DFT results

cubic perovskite CsCdF3 (space group Pm-3m) was studied in PBE, where its magnetization M equals 0.00 μ_B/atom.
Within r2SCAN+U, BaYFe2O5 (space group Pmma) is found to have a volume of 13.0 A^3/atom. Experiment gives BaYFe2O5 (Pmma) a volume of 12.96 Å³/atom (diffraction).
Within PBEsol+DMFT at 600 K with a fixed double counting, fcc NiH (double counting: fixed, kelvin: 600) is found to have a percentage of magnetic-ion-derived states at the poorer edge of the DMFT gap Eg, reported as 0 if Eg is zero or set by a wide band of 0.0 %.
Within r2SCAN, MgGeF6 (space group Fm-3m) is found to have a crystallographic density Dx of 3.28 g/cm3, an E_hull (compound itself excluded from the hull) of 14 meV atom⁻¹ and an energy of cohesion of 4.48 eV/atom.
TaFeC (space group P4/nmm) was studied in r2SCAN, where its volume equals 11.6 A^3/atom.
Within r2SCAN, GdCu3Ga2 (space group Cmmm) is found to have an enthalpy of formation of -0.40 eV/atom.
Within r2SCAN, Li2Ba2Y3H12 (space group I4mm) is found to have an enthalpy of formation of -0.66 eV/atom.
Within r2SCAN+rVV10, K4NaAs2 (space group R-3m) is found to have an enthalpy of formation of -0.37 eV/atom.
Within PBEsol+DMFT at 600 K with a fixed double counting, paramagnetic, Co3NbN4 (space group P-43m) (double counting: fixed, kelvin: 600) is found to have a DMFT-calculated electronic gap of the paramagnet of 0.0 eV, a DMFT quasiparticle mass enhancement m*/mb of 2.5, a Sommerfeld coefficient γ per formula unit from DMFT of 64.2 mJ/(mol K²), a DMFT long-time local moment along one axis in the paramagnetic state, maximum over sites of 1.0 μB and a maximum DMFT instantaneous local moment √⟨m_z²⟩ of 1.84 μB.
Within r2SCAN+rVV10, PbF3 (space group P1) is found to have an enthalpy of formation of -2.33 eV/atom.
Within r2SCAN+rVV10, Mn2CrCl7 (space group R-3m) is found to have a volume of 23.5 A^3/atom.
Within r2SCAN, ScBC (space group Cmcm) is found to have a magnetization M of 0.00 μ_B/atom.
Within r2SCAN, Rb4Na2Pd3H6 (space group C2/m) is found to have a crystallographic density Dx of 3.77 g/cm3, an E_hull (compound itself excluded from the hull) of 37 meV atom⁻¹ and an energy of cohesion of 2.36 eV/atom.
Within r2SCAN, ThRh2Si (space group Cmcm) is found to have a volume of 18.6 A^3/atom.
Tl2Hg2CdTe4 (space group C2) was studied in PBEsol, where its crystallographic density Dx equals 8.42 g/cm3.
Ba2PdWO6 (space group Fm-3m) was studied in r2SCAN+U, where its maximum local magnetic moment equals 1.27 μB, its net magnetization equals 0.00 T and its energy of the lowest non-ferromagnetic order relative to the ferromagnetic state equals -95 meV per magnetic atom.